formula	symmetry	case	method	result	measured
Al3As2In3Sb4	Cm	-	PBE	lattice parameter a 19.28 Å; b-axis lattice constant 4.440 Å; c lattice constant 8.909 Å; mass per unit volume 4.763 g/cc; nearest-neighbor distance averaged over all atoms 2.662 Å; ∠(a, c) of the conventional cell 103.8 °	-
Ge3N8Si3	Imm2	-	r2SCAN	lattice parameter a 5.627 Å; b-axis lattice constant 5.651 Å; c lattice constant 7.976 Å	-
CSi9	I-4m2	-	PBE	lattice parameter a 3.709 Å; c lattice constant 26.41 Å	-
S2Se2TaTl3	Fmm2	-	PBE	lattice parameter a 10.85 Å; b-axis lattice constant 11.63 Å; c lattice constant 7.996 Å; mass per unit volume 6.691 g/cc; nearest-neighbor distance averaged over all atoms 2.649 Å; mean separation ⟨d⟩ between tantalum and its 4 closest neighbors 2.354 Å	-
TaNb2N3	P-6m2	C substituting for N (next to 3 Nb and 3 Ta), 16.7% C	PBE	lattice parameter a 2.969 Å; c lattice constant 8.635 Å; mean dopant-site bond length (CN = 6) 2.230 Å; volumetric strain based on volume per atom 0.877 %	-
MgAu2Al	P63/mmc	-	PBE	lattice parameter a 4.413 Å; c lattice constant 8.713 Å	-
Cd5Se2Te3	I-4m2	Sb substituting for Cd (next to 4 Te), 10% Sb	PBE	lattice parameter a 4.558 Å; c lattice constant 33.14 Å; mean dopant-site bond length (CN = 4) 3.067 Å; volumetric strain based on volume per atom 2.575 %	-
CGeSi2	P3m1	-	PBE	lattice parameter a 3.536 Å; c lattice constant 5.969 Å	-
wurtzite BP	P63mc	-	PBEsol	lattice parameter a 3.181 Å; c lattice constant 5.277 Å; mass per unit volume 3.001 g/cc; nearest-neighbor distance averaged over all atoms 1.953 Å; shortest interatomic contact 1.953 Å	BP (cubic, F-43m): density 2.9 g/cm³ (298 K)
Ni2PdPt	Pmmm	-	PBE	lattice parameter a 2.715 Å; b-axis lattice constant 3.624 Å; c lattice constant 5.423 Å	-
Sb2STe2	P3m1	-	PBE+D3(BJ)	lattice parameter a 4.141 Å; c lattice constant 28.84 Å	-
orthorhombic magnesium silicon nitride	-	-	PBE	lattice parameter a 5.313 Å; b-axis lattice constant 6.501 Å; c lattice constant 5.031 Å; mass per unit volume 3.074 g/cc; nearest-neighbor distance averaged over all atoms 1.837 Å; mean separation ⟨d⟩ between magnesium and its 4 closest neighbors 2.108 Å	a = 5.282, b = 6.459, c = 4.986 Å (293 K, powder XRD, on the paper's own axes), density 3140 kg/m³ (ceramic, 300 K)
Hf4PtS8Se2	Cm	-	PBE+D3(BJ)	lattice parameter a 21.30 Å; b-axis lattice constant 3.619 Å; c lattice constant 8.669 Å; mass per unit volume 6.790 g/cc; nearest-neighbor distance averaged over all atoms 2.511 Å; ∠(a, c) of the conventional cell 104.4 °	-
ReO3-type molybdenum trioxide	Pm-3m	-	PBE	lattice parameter a 3.817 Å; mass per unit volume 4.298 g/cc; nearest-neighbor distance averaged over all atoms 1.909 Å; mean separation ⟨d⟩ between molybdenum and its 6 closest neighbors 1.909 Å	MoO3 (rhombic, Pnma): density 4.7 g/cm³
Br3PSc2	P4/mmm	Te substitutional on P, 1 in every 4 substituted	PBE	lattice parameter a 5.471 Å; c lattice constant 5.313 Å; mean dopant-site bond length (CN = 4) 2.971 Å; volumetric strain based on volume per atom 3.556 %	-
H3Li2Na	P-3m1	Mg substitutional on Na, 1 in every 9 substituted	PBEsol	lattice parameter a 3.043 Å; c lattice constant 7.403 Å; mean dopant-site bond length (CN = 6) 2.016 Å; volumetric strain based on volume per atom -0.016 %	-
Cu2GaInO4	P-3m1	Zn substitutional on Ga, 1 in every 4 substituted	PBE	lattice parameter a 3.210 Å; c lattice constant 11.64 Å; mean dopant-site bond length (CN = 6) 2.174 Å; volumetric strain based on volume per atom 0.926 %	-
Pt5S2Se8	P1	-	rVV10	lattice parameter a 3.783 Å; b-axis lattice constant 5.146 Å; c lattice constant 16.49 Å	-
CTaW	P3m1	-	r2SCAN	lattice parameter a 3.087 Å; c lattice constant 4.756 Å	-
HfSe3SnTe	Cm	-	PBE+D3(BJ)	lattice parameter a 14.16 Å; b-axis lattice constant 3.742 Å; c lattice constant 6.891 Å; mass per unit volume 6.852 g/cc; nearest-neighbor distance averaged over all atoms 2.721 Å; ∠(a, c) of the conventional cell 118.6 °	-
AgAl	P3m1	Au substitutional on Ag (site 1 of 4), 1 in every 16 substituted	PBEsol	lattice parameter a 2.879 Å; c lattice constant 18.23 Å; mean dopant-site bond length (CN = 12) 2.881 Å; volumetric strain based on volume per atom 0.027 %	-
GaInP2	Pmc2_1	-	PBE	lattice parameter a 4.032 Å; b-axis lattice constant 7.017 Å; c lattice constant 6.649 Å; mass per unit volume 4.352 g/cc; nearest-neighbor distance averaged over all atoms 2.433 Å; mean separation ⟨d⟩ between phosphorus and its 4 closest neighbors 2.483 Å	-
cubic indium nitride	-	Sn substitutional on In, 1 in every 16 substituted	PBE	lattice parameter a 5.058 Å; mean dopant-site bond length (CN = 4) 2.123 Å; volumetric strain based on volume per atom 0.325 %	-
BiFTe	P6_3mc	I substitutional on Te, 1 in every 8 substituted	r2SCAN+D3(BJ)	lattice parameter a 4.178 Å; c lattice constant 10.75 Å; mean dopant-site bond length (CN = 3) 3.192 Å; volumetric strain based on volume per atom 0.353 %	-